Relaxed structures from a DFT study of F on P's site in GaP (F-43m)

They can include metastable forms and reference structures, such as a clean host or a free molecule. Learned potentials proposed many of the starting structures, and made any amorphous part.

A periodic cell (FGa27P26, charge -2), relaxed in DD-RSH-CAM:
54
Lattice="-8.178 0 8.178 0 8.178 8.178 -8.178 8.178 0" pbc="T T T"
Ga -7.864 10.13 2.421
Ga -8.209 5.472 2.757
Ga -5.753 8.552 2.806
P -9.487 9.437 4.036
P -4.071 4.113 4.052
P -6.826 6.806 4.127
Ga -2.57 2.768 5.294
Ga -5.457 5.445 5.442
Ga -8.22 8.104 5.514
Ga -13.656 8.168 5.493
Ga -2.71 8.165 5.466
P -12.076 9.538 6.623
P -6.826 4.067 6.809
P -4.091 6.795 6.827
P -6.825 9.521 6.823
P -9.504 12.283 6.797
P -9.568 6.749 6.898
Ga -5.227 2.767 7.915
Ga -10.903 2.784 8.214
Ga -13.673 5.587 8.216
Ga -10.947 8.176 8.207
Ga -5.465 8.159 8.195
Ga -8.167 10.908 8.184
Ga -10.897 13.606 8.189
Ga -8.218 5.353 8.259
Ga -8.217 0.391 8.487
F -14.204 9.426 8.517
P -9.537 9.538 9.549
P -12.276 12.206 9.544
P -9.571 14.985 9.545
P -6.825 6.772 9.557
P -12.405 6.993 9.638
P -4.096 9.525 9.554
P -6.828 12.301 9.556
P -9.454 3.947 9.671
Ga -10.917 5.496 10.817
Ga -8.184 8.156 10.917
Ga -5.457 10.911 10.898
Ga -13.701 13.523 10.937
Ga -10.96 16.282 10.94
Ga -10.909 10.867 10.95
P -15.102 12.11 12.175
P -9.545 6.793 12.273
P -6.82 9.542 12.27
P -9.568 12.277 12.293
P -12.343 14.924 12.289
P -12.253 9.548 12.354
Ga -8.217 10.88 13.637
Ga -13.65 10.956 13.638
Ga -16.275 13.653 13.63
Ga -10.951 13.613 13.679
P -9.6 9.559 15.005
P -12.333 12.309 15.068
P -15.095 15.15 15.111

A periodic cell (FGa27P26, charge -3, net moment 1 μB), relaxed in DD-RSH-CAM with forces of up to 0.33 eV/Å left:
54
Lattice="-8.178 0 8.178 0 8.178 8.178 -8.178 8.178 0" pbc="T T T"
Ga -8.119 8.505 0.385
Ga -5.449 2.736 2.721
Ga -5.836 8.512 2.688
P -9.422 9.465 3.965
P -4.07 4.125 4.052
P -6.83 6.789 4.12
Ga -2.529 2.764 5.248
Ga -5.473 5.441 5.447
Ga -8.222 8.107 5.483
Ga -13.649 8.17 5.503
P -12.049 9.56 6.598
P -6.841 4.058 6.823
P -4.094 6.796 6.822
P -6.832 9.526 6.806
P -9.507 12.294 6.791
P -9.566 6.753 6.888
Ga -5.204 2.8 7.9
Ga -10.863 2.777 8.225
Ga -13.658 5.571 8.207
Ga -10.953 8.173 8.201
Ga -5.461 8.172 8.183
Ga -8.174 10.913 8.175
Ga -10.917 13.593 8.195
Ga -8.224 5.36 8.272
F -14.11 9.403 8.469
P -9.54 9.538 9.547
P -9.587 14.956 9.54
P -6.82 6.79 9.554
P -12.405 6.99 9.634
P -4.084 9.523 9.557
P -12.295 12.203 9.561
P -6.829 12.295 9.555
P -9.453 3.975 9.696
Ga -15.961 10.231 10.497
Ga -10.929 5.512 10.788
Ga -8.192 8.155 10.925
Ga -8.225 13.636 10.941
Ga -10.935 16.281 10.942
Ga -10.939 10.838 10.959
Ga -13.717 13.534 10.954
P -15.134 12.151 12.189
P -9.557 6.796 12.281
P -12.317 9.498 12.306
P -6.815 9.541 12.273
P -9.57 12.235 12.298
P -12.333 14.93 12.293
Ga -10.895 8.203 13.64
Ga -13.661 10.957 13.599
Ga -16.251 13.681 13.648
Ga -8.228 10.844 13.669
Ga -10.946 13.595 13.676
P -9.561 9.502 15.062
P -12.322 12.276 15.062
P -15.084 15.15 15.119

A periodic cell (FGa27P26, charge -4), relaxed in DD-RSH-CAM with forces of up to 0.29 eV/Å left:
54
Lattice="-8.178 0 8.178 0 8.178 8.178 -8.178 8.178 0" pbc="T T T"
Ga -8.054 8.422 0.427
Ga -5.881 8.433 2.605
Ga -5.446 2.721 2.733
P -9.328 9.489 3.868
P -4.034 4.096 4.045
P -6.799 6.713 4.122
Ga -10.693 10.85 5.239
Ga -8.187 8.103 5.424
Ga -5.436 5.368 5.474
Ga -13.551 8.265 5.556
P -12.126 9.747 6.672
P -9.582 6.819 6.846
P -4.092 6.793 6.814
P -6.827 9.518 6.797
P -9.497 12.274 6.756
P -6.833 4.05 6.871
Ga -11.009 8.266 8.1
Ga -10.857 2.769 8.213
Ga -8.262 5.407 8.199
Ga -13.641 5.548 8.19
Ga -5.467 8.156 8.188
Ga -8.186 10.9 8.17
Ga -10.942 13.532 8.152
F -13.884 9.281 8.374
Ga -6.042 2.882 8.759
P -9.561 9.536 9.541
P -4.075 9.517 9.549
P -6.816 12.27 9.542
P -9.589 14.882 9.513
P -6.825 6.776 9.555
P -12.375 6.98 9.582
P -12.323 12.211 9.561
P -9.493 4.038 9.665
Ga -15.899 10.372 10.441
Ga -10.948 5.53 10.804
Ga -8.186 8.174 10.916
Ga -8.226 13.588 10.944
Ga -10.879 16.278 10.905
Ga -10.978 10.837 10.952
Ga -13.645 13.583 10.989
P -15.111 12.222 12.224
P -9.558 6.82 12.282
P -12.363 9.468 12.269
P -6.814 9.539 12.294
P -9.575 12.197 12.309
P -12.293 14.996 12.31
Ga -10.905 8.238 13.635
Ga -13.662 10.949 13.586
Ga -8.221 10.841 13.716
Ga -10.93 13.607 13.659
Ga -16.258 13.71 13.671
P -12.305 12.265 15.036
P -9.537 9.464 15.099
P -15.032 15.153 15.098

A periodic cell (FGa27P26, charge -1, atomic moments summing to 0.6 μB), relaxed in r2SCAN with forces of up to 0.12 eV/Å left:
54
Lattice="-8.178 0 8.178 0 8.178 8.178 -8.178 8.178 0" pbc="T T T"
Ga -2.709 2.747 0.066
Ga -5.463 5.488 0.061
Ga -5.831 8.51 2.725
Ga -8.192 5.464 2.761
Ga -10.905 8.185 2.759
P -4.113 4.095 4.09
P -6.87 6.829 4.135
P -9.518 9.524 4.108
Ga -2.722 2.719 5.421
Ga -0.042 5.377 5.405
Ga -5.495 5.467 5.434
Ga -2.794 8.166 5.429
Ga -8.25 8.129 5.522
Ga -5.46 10.922 5.508
P -6.892 4.107 6.783
P -4.123 6.796 6.829
P -12.256 9.491 6.768
P -6.849 9.522 6.849
P -9.574 12.247 6.835
P -9.598 6.773 6.899
Ga -5.455 2.74 7.978
Ga -8.245 5.387 8.25
Ga -2.753 5.446 8.197
Ga -10.986 8.137 8.245
Ga -5.481 8.164 8.206
Ga -8.208 10.891 8.208
F -14.96 9.451 8.315
P -12.342 12.197 9.528
P -9.517 15.028 9.546
P -6.847 6.782 9.559
P -12.432 6.932 9.64
P -9.584 9.52 9.56
P -4.103 9.525 9.565
P -6.843 12.263 9.568
P -9.468 3.969 9.662
Ga -10.961 5.457 10.835
Ga -16.051 10.51 10.789
Ga -8.228 8.141 10.917
Ga -10.97 10.863 10.933
Ga -5.472 10.896 10.923
Ga -13.685 13.575 10.925
P -9.598 6.779 12.271
P -12.331 9.535 12.305
P -6.855 9.518 12.264
P -15.033 12.174 12.252
P -9.6 12.268 12.253
P -12.284 14.949 12.256
Ga -5.483 8.142 13.604
Ga -8.235 10.896 13.604
Ga -10.941 13.615 13.673
P -15.018 14.914 14.939
P -9.623 9.551 14.955
P -12.285 12.268 15.068
Ga -8.249 8.134 16.163
